Simulation summary

[GGA-PBE] Mn5C2 (space group C2/c, no. 15), ε_biax = +1.5% in the (001) plane: D(E) averaged from about 0.4 eV below to about 0.4 eV above EF = 1.139 states/eV per atom
[GGA-PBE] Cd3Ni2Ru2B2 (space group P4/mmm, no. 123): maximum spin magnetic moment on a single atom = 0.000 μ_B
[HSEsol] Al4ScBN6 (space group P3m1, no. 156), external pressure of 4.5 GPa: calculated min. direct gap = 3.526 eV
[GGA-PBE] Pt8Ge3Si5 (space group Pm, no. 6): D(E) averaged from about 0.4 eV below to about 0.4 eV above EF = 0.250 states/eV per atom
[GGA-PBEsol] YIn3Sc4N8 (space group Pm, no. 6): hole effective mass mh* harmonically averaged over directions = 0.595 m_0
[WC] CuNi4Co3 (space group P2/m, no. 10): D(E) averaged from about 0.2 eV below to about 0.2 eV above EF = 1.272 states/eV per atom, spin polarization around the Fermi energy = -73.02 %, maximum spin magnetic moment on a single atom = 1.725 μ_B
[PBE+D3(BJ)] Sn2CO2 (space group I-4m2, no. 119) (remark: without LO-TO splitting): maximum zone-center phonon frequency (no LO-TO splitting) = 630 1/cm
[DFT-LDA] hexagonal GeSb4Te7, [0001] axis strained uniaxially by -1%: ΔE vs. the undeformed cell = 0.418 meV atom⁻¹, tension-positive uniaxial stress = -0.445 GPa
[SevenNet-0 (machine-learned potential)] SnHfPb2O6 (space group I4mm, no. 107), external pressure of 2 GPa: mean atomic volume = 14 Å³ per atom
[r²SCAN] SnHfO2S (space group P4/mmm), at 2 GPa: volumetric change = -1.559 %
[PBE+U] AlFeLa2O6 (space group Fm-3m, no. 225), external pressure of 3 GPa: maximum spin magnetic moment on a single atom = 4.302 μ_B
[GGA-PBEsol] PtCoPd6 (space group R-3m), on the lattice of PtCoNi6: D(E) averaged from about 0.2 eV below to about 0.2 eV above EF = 1.085 states/eV per atom, spin polarization around the Fermi energy = -30.77 %, maximum spin magnetic moment on a single atom = 1.532 μ_B
[PBE0] orthorhombic tridymite (SiO2) (space group C2221, no. 20), [100] axis strained uniaxially by +1.5%: calculated min. direct gap = 7.982 eV [experimental value: unstrained SiO2 (P42/mnm): optical gap 8.75 eV (single crystal, 290 K, optical absorption threshold)]
[GGA-PBE] MgB2TiO6 (space group R-3), -0.8% biaxial strain in the (11-20) plane: ΔE vs. the undeformed cell = 1.296 meV atom⁻¹, average in-plane stress (tensile positive) = -2.399 GPa
[GGA-PBEsol] NiCe2Si3 (space group P-6m2, no. 187), +3% [11-20] uniaxial strain, lateral dimensions fixed: calculated energy band gap = 0.0 eV
[GLLB-SC] HgTe (space group P3221): hole effective mass mh* harmonically averaged over directions = 0.684 m_0 [experimental value: HgTe (F-43m): hole mass 0.5 m_e (density-of-states)]